Computed values

DFT (r2SCAN) predicts that the (100) facet of rock-salt yttrium nitride has an ionization energy of 3.33 eV.
r2SCAN+rVV10 predicts that the (100) facet of α-tin selenide (No. 62) has an ionization energy of 4.69 eV. In the lab, it shows an ionisation energy of 4.92 eV (orthorhombic (GeS-type, Pnma), (100) face, XPS secondary cut-off).
r2SCAN+rVV10 predicts that the (0001) facet of silicon arsenide (No. 194) has an ionization energy of 5.43 eV.
DFT (r2SCAN) predicts that the (100) surface of Cu2CdSnSe2S2 (C2) has an ionization energy of 5.06 eV.